crystal; symmetry; case; experimental value; theory; remark; result
La2SiO4Se; Pbcm, No. 57; -; -; HSE06; -; formation energy per atom -3.21 eV atom⁻¹
Lu2Rh9B6; P6/mmm, No. 191; -; -; r²SCAN; -; theoretical band gap Eg 0.00 eV
AgPS; Pnma; interstitial Rh; -; the study of a defect (r2SCAN, against HSE06's band edges); -; "energy of formation of the defect with the Fermi energy at the gap centre, in the growth limit that favours it 3.42 eV; interstitial formation energy at mid-gap (elemental reference) 0.98 eV"
CaNi2Si; P63/mmc, No. 194; -; -; r²SCAN; -; "ρ 4.61 g/cm³; signed distance to the hull of all other phases (positive above) -29 meV per atom; E_coh 4.55 eV atom⁻¹; total DOS at the Fermi energy 0.54 per eV per atom"
Nb2Cr2C3; C2/m; -; -; r²SCAN; -; "ρ 6.95 g/cm³; signed distance to the hull of all other phases (positive above) -6 meV per atom; E_coh 6.47 eV atom⁻¹; total DOS at the Fermi energy 0.30 per eV per atom"
Ti36N; P-3m1, No. 164; spin-unpolarized; -; r²SCAN; -; volume per atom 16.9 Å³/atom
Mg15CrS16; I4/mmm, No. 139; -; -; r2SCANh; -; volume per atom 17.6 Å³/atom
Sc2Au2Sn; P4/mbm, No. 127; (210) face; -; r2SCAN+rVV10; -; γ_surf 1.46 J/m^2
BaSrZrNbO6; F-43m, No. 216; (210) face; -; r2SCAN+rVV10; -; γ_surf 1.60 J/m^2
Sr2MgTeO6; C2/m; (110) surface; -; G0W0@r2SCAN, with the vacuum from r2SCAN; about 2.2 eV more on a face of like energy; "depth of the G0W0 quasiparticle conduction band edge below the vacuum level 0.60 eV; IP (G0W0, most stable surface) 6.21 eV"
La2InBi4; P-4m2; -; -; r2SCAN+rVV10; -; formation energy per atom -0.75 eV atom⁻¹
LiAsO3; C2/c, No. 15; -; density 3.66 g/cm³ (single crystal, pycnometry); r²SCAN; -; "ρ 3.71 g/cm³; signed distance to the hull of all other phases (positive above) 35 meV per atom; E_coh 4.25 eV atom⁻¹"
Ca2GaGeN; P21/m, No. 11; -; -; HSE06; -; theoretical band gap Eg 0.41 eV
ScHf3Zr2; P-62m; (10-10) surface; -; r²SCAN; -; γ_surf 1.76 J/m^2
Th2Fe3B6; Cmmm, No. 65; (001) face, slab: large; -; r²SCAN; -; ΔE_O* (r2SCAN) -2.789 eV
Zr7TiO8Se8; R3, No. 146; -; -; r2SCANh; -; "theoretical Eg^SOC 2.24 eV; ρ 6.16 g/cm³; signed distance to the hull of all other phases (positive above) 71 meV per atom"
B2 YbMg; -; -; -; r²SCAN; -; "ρ 5.71 g/cm³; E_coh 1.97 eV atom⁻¹; total DOS at the Fermi energy 1.165 per eV per atom"
Ag2BeGeS4; I-4, No. 82; -; -; r²SCAN; -; "ρ 4.47 g/cm³; signed distance to the hull of all other phases (positive above) -2 meV per atom; E_coh 3.69 eV atom⁻¹"
PbCl2; Fm-3m, No. 225; -; -; r2SCAN+rVV10; -; net magnetization 0.00 μ_B/atom
Zn15SnTa8N24; P1, No. 1; -; -; HSEsol; -; "theoretical Eg^SOC 1.47 eV; ρ 7.92 g/cm³; signed distance to the hull of all other phases (positive above) 57 meV per atom"
Ti4SnO10; P-1, No. 2; -; -; evGW0 from r2SCAN; -; smallest direct gap from eigenvalue self-consistent GW0 3.90 eV
γ-Ca3(PO4)2; -; spin-unpolarized; Ca3(PO4)2 (R-3m): volume 11.42 Å³/atom (diffraction); r²SCAN; -; volume per atom 11.4 Å³/atom
MnP-type PdGe; -; (001) face; -; PBEsol; -; γ_surf 1.29 J/m^2
tetragonal rutile SnO2; -; -; -; HSE06 (on a learned potential's structures, which DFT didn't relax again where its forces were small, with any size correction from that potential's own relaxations, and in HSE06's lattice); -; V_O diffusion barrier E_mig for transport in all three directions at the HSE06 level 1.43 eV
Sn4S5; I4/m, No. 87; (211) face; -; r²SCAN; -; adsorption energy of the undissociated H2O molecule with the r²SCAN meta-GGA -0.47 eV
Zr5CuPb3; P63/mcm; (10-10) surface; -; r²SCAN; -; work function 4.29 eV
B32PN31; Imm2; -; -; HSE06+D3; -; theoretical band gap Eg 4.34 eV
ilmenite-type CdTiO3; -; (0001) face; -; r²SCAN; on (0001), next to Cd and O; "r2SCAN activation energy for dissociation of adsorbed H2 0.40 eV; dissociative adsorption barrier of gas-phase H2 (r2SCAN) 0.315 eV; dissociative chemisorption energy of H2 with fragments on neighbouring sites at the r²SCAN level -0.42 eV; transition-state energy ETS for dissociative adsorption of H2 (r²SCAN) 0.31 eV"
realgar (As4S4); P21/c; (10-2) surface; -; r2SCAN+rVV10; -; E_vac − E_VBM 5.93 eV
Sc5MgAl3; P63/mcm, No. 193; -; -; r²SCAN; -; volume per atom 21.0 Å³/atom
NaGdMgWO6; P21; -; -; HSE06; -; theoretical band gap Eg 4.99 eV
ordered Hf0.75Zr0.25C; Pm-3m, No. 221; -; -; r2SCAN+rVV10; -; net magnetization 0.00 μ_B/atom